Calculated properties

At the vdW-DF-C09 level, the (101) surface of Hf5SnSb2 (I4/mcm) (12.5 Å film) shows a work function of 3.73 eV.
According to BEEF-vdW, Ta-site Sc (Sc_Ta) (12-fold site) in Ta₃B₂ (P4/mbm) (site fraction 1/18) (remark: doubtful: it includes the strain energy of another functional's geometry) has a substitution energy of 1.18 eV.
At the HSE06+D3(BJ) level, SrCaSCl2 (P2/m) shows a formation energy of -2.64 eV/atom.
At the HSEsol level, the (11-20) surface of SrRhZnIn (R3m) (6.6 Å film) shows a density of states within about 0.2 eV of the Fermi level of 0.517 states/eV per atom.
At the r2SCAN+SOC level, the (110) surface of Au5Zn2Al2 (C2/m) (8.2 Å film) shows a density of states within about 0.2 eV of the Fermi level of 0.304 states/eV per atom.
At the r2SCAN+SOC level, Ir-site Pd (Pd_Ir) in RuIr₂Si₂ (P3̄m1) (site fraction 1/12) shows a density of states within about 0.4 eV of the Fermi level of 0.499 states/eV per atom.
According to OFR2, ordered ZrI₂Br₀.₅Cl₀.₅ (Pm) (remark: doubtful: it includes the strain energy of another functional's geometry) has an energy of mixing from ZrI2Cl and ZrI2Br in the Amm2 structure of 0.093 meV/atom.
At the WC level, a neutral W monovacancy (V_W) (next to 4 Ta and 4 W) in Ta₂W₃ (R3̄m) (35-atom host supercell, Ta-rich regime) (remark: doubtful: it includes the strain energy of another functional's geometry) shows a formation energy of 4.31 eV.
According to DFT (LDA), Ba₃Mg₂(101) surface (P4/mmm) (t_film = 8.4 Å) has a work function of 1.36 eV.
According to DFT-PBEsol, Fe₅Ga(010) surface (C2/m) (t_film = 8.0 Å) has a calculated band gap of 0.00 eV.
At the DFT-HSE06 level, InGa₃Al₂N₆ (C222) shows a calculated widest gap near the Fermi level of 3.033 eV and a calculated gap between filled and empty levels of 3.033 eV.
At the r2SCAN+rVV10 level, Ti₅Sb₃ (I4/mcm) shows a density of states within about 0.4 eV of the Fermi level of 0.905 states/eV per atom.
As measured, MnTe (F-43m) has a Young's modulus of 34 GPa (film, nanoindentation on the), a C11 of 50 GPa (film, Brillouin light scattering), a C12 of 31 GPa (film, Brillouin light scattering) and a C44 of 14.7 GPa (film, Brillouin light scattering). As measured, MnTe (P63/mmc) has an ordered moment of 4.35 μB (single crystal, for Mn, single-crystal neutron diffraction at 90 K). At the DFT-HSE06 level, zinc blende MnTe shows a shear modulus (Hill average) of 12.76 GPa, a Young's modulus (Hill average) of 34.67 GPa, an elastic constant C11 of 51.23 GPa, an elastic constant C12 of 35.35 GPa, an elastic constant C44 of 17.55 GPa and a largest spin moment on one atom of 4.717 μB.
Experimentally, bulk W0.5Mo0.5C (hexagonal, P-6m2) has a band gap of 0 eV (a metal, no gap). According to DFT-r2SCAN, ordered W₀.₅Mo₀.₅C(100) surface (Imm2) (t_film = 5.8 Å) has a calculated band gap of 0.00 eV.
At the DFT-HSE06 level, RbCuF3 (Cmmm) shows a density of states within about 0.4 eV of the Fermi level of 0.152 states/eV per atom.
At the DFT-r2SCAN level, Sn-site Ge (Ge_Sn) in PtNi₅Sn₂ (I4/mmm) (site fraction 1/8) shows a substitution energy of -0.06 eV.